Computed values

Boltzmann equation in PET-MAD, on a structure that the potential relaxed and DFT didn't run on KScGa2O2N2 (R-3m), temperature: 300 finished: wave-like tunneling fraction of κL at 300 K from the Boltzmann transport equation with a machine learning potential = 1.15 %, four-phonon scattering fraction for heat-carrying phonons at 300 K (BTE, MLIP) = 7.4 %, κ-weighted median phonon MFP (MLIP, BTE, 300 K) = 32.2 nm, BTE-calculated a-axis lattice thermal conductivity κL at T = 300 K using a machine learning potential (MLP) = 24.89 W/m·K, lattice thermal conductivity along the b axis at 300 K from the Boltzmann transport equation with a machine-learning potential = 24.89 W/m·K, lattice thermal conductivity along [001] at 300 K obtained by solving the BTE with MLIP force constants = 6.64 W/m·K
Boltzmann equation in PET-MAD, on a structure that the potential relaxed and DFT didn't run on tetragonal boron phosphate (BPO4) (I-4), temperature: 300, grain: 20 finished: wave-like tunneling fraction of κL at 300 K from the Boltzmann transport equation with a machine learning potential = 0.51 %, four-phonon scattering fraction for heat-carrying phonons at 300 K (BTE, MLIP) = 10.4 %, κ-weighted median phonon MFP (MLIP, BTE, 300 K) = 40.6 nm, BTE-calculated a-axis lattice thermal conductivity κL at T = 300 K using a machine learning potential (MLP) = 45.86 W/m·K, lattice thermal conductivity along the b axis at 300 K from the Boltzmann transport equation with a machine-learning potential = 45.86 W/m·K, lattice thermal conductivity along [001] at 300 K obtained by solving the BTE with MLIP force constants = 39.01 W/m·K
Boltzmann equation in PET-MAD, on a structure that the potential relaxed and DFT didn't run on monoclinic RuMgSe4 (P21/c), temperature: 300 finished: wave-like tunneling fraction of κL at 300 K from the Boltzmann transport equation with a machine learning potential = 2.06 %, four-phonon scattering fraction for heat-carrying phonons at 300 K (BTE, MLIP) = 4.9 %, κ-weighted median phonon MFP (MLIP, BTE, 300 K) = 36.5 nm, BTE-calculated a-axis lattice thermal conductivity κL at T = 300 K using a machine learning potential (MLP) = 6.32 W/m·K, lattice thermal conductivity along the b axis at 300 K from the Boltzmann transport equation with a machine-learning potential = 7.49 W/m·K, lattice thermal conductivity along [001] at 300 K obtained by solving the BTE with MLIP force constants = 7.42 W/m·K
Boltzmann equation in PET-MAD, on a structure that the potential relaxed and DFT didn't run on HgIn2Te4 (Pmn21), temperature: 300 finished: wave-like tunneling fraction of κL at 300 K from the Boltzmann transport equation with a machine learning potential = 3.10 %, four-phonon scattering fraction for heat-carrying phonons at 300 K (BTE, MLIP) = 13.6 %, κ-weighted median phonon MFP (MLIP, BTE, 300 K) = 70.2 nm, BTE-calculated a-axis lattice thermal conductivity κL at T = 300 K using a machine learning potential (MLP) = 1.89 W/m·K, lattice thermal conductivity along the b axis at 300 K from the Boltzmann transport equation with a machine-learning potential = 1.17 W/m·K, lattice thermal conductivity along [001] at 300 K obtained by solving the BTE with MLIP force constants = 1.74 W/m·K
Boltzmann equation in PET-OMat, on a structure that the potential relaxed and DFT didn't run on orthorhombic vanadium dioxide (VO2) (Pnma), temperature: 300 finished: wave-like tunneling fraction of κL at 300 K from the Boltzmann transport equation with a machine learning potential = 3.95 %, four-phonon scattering fraction for heat-carrying phonons at 300 K (BTE, MLIP) = 5.6 %, κ-weighted median phonon MFP (MLIP, BTE, 300 K) = 37.0 nm, BTE-calculated a-axis lattice thermal conductivity κL at T = 300 K using a machine learning potential (MLP) = 7.95 W/m·K, lattice thermal conductivity along the b axis at 300 K from the Boltzmann transport equation with a machine-learning potential = 9.30 W/m·K, lattice thermal conductivity along [001] at 300 K obtained by solving the BTE with MLIP force constants = 15.74 W/m·K; vs experiment: VO2 (P21/c): thermal conductivity = 3.5 W/(m K) (polycrystal, 99% dense, 295 K, laser flash)
Boltzmann equation in PET-MAD, on a structure that the potential relaxed and DFT didn't run on hexagonal platinum(II) sulfide (PtS) (P6222), temperature: 300 finished: wave-like tunneling fraction of κL at 300 K from the Boltzmann transport equation with a machine learning potential = 0.46 %, four-phonon scattering fraction for heat-carrying phonons at 300 K (BTE, MLIP) = 13.4 %, κ-weighted median phonon MFP (MLIP, BTE, 300 K) = 95.0 nm, BTE-calculated a-axis lattice thermal conductivity κL at T = 300 K using a machine learning potential (MLP) = 32.26 W/m·K, lattice thermal conductivity along the b axis at 300 K from the Boltzmann transport equation with a machine-learning potential = 32.26 W/m·K, lattice thermal conductivity along [001] at 300 K obtained by solving the BTE with MLIP force constants = 28.62 W/m·K
Boltzmann equation in PET-MAD, on a structure that the potential relaxed and DFT didn't run on cubic PdTiGe (F-43m), temperature: 300 finished: wave-like tunneling fraction of κL at 300 K from the Boltzmann transport equation with a machine learning potential = 1.00 %, four-phonon scattering fraction for heat-carrying phonons at 300 K (BTE, MLIP) = 4.0 %, κ-weighted median phonon MFP (MLIP, BTE, 300 K) = 90.3 nm, BTE-calculated a-axis lattice thermal conductivity κL at T = 300 K using a machine learning potential (MLP) = 21.70 W/m·K, lattice thermal conductivity along the b axis at 300 K from the Boltzmann transport equation with a machine-learning potential = 21.70 W/m·K, lattice thermal conductivity along [001] at 300 K obtained by solving the BTE with MLIP force constants = 21.70 W/m·K
Boltzmann equation in PET-MAD, on a structure that the potential relaxed and DFT didn't run on KNa2As (Fm-3m), temperature: 300 finished: wave-like tunneling fraction of κL at 300 K from the Boltzmann transport equation with a machine learning potential = 19.35 %, four-phonon scattering fraction for heat-carrying phonons at 300 K (BTE, MLIP) = 13.7 %, κ-weighted median phonon MFP (MLIP, BTE, 300 K) = 2.8 nm, BTE-calculated a-axis lattice thermal conductivity κL at T = 300 K using a machine learning potential (MLP) = 0.91 W/m·K, lattice thermal conductivity along the b axis at 300 K from the Boltzmann transport equation with a machine-learning potential = 0.91 W/m·K, lattice thermal conductivity along [001] at 300 K obtained by solving the BTE with MLIP force constants = 0.91 W/m·K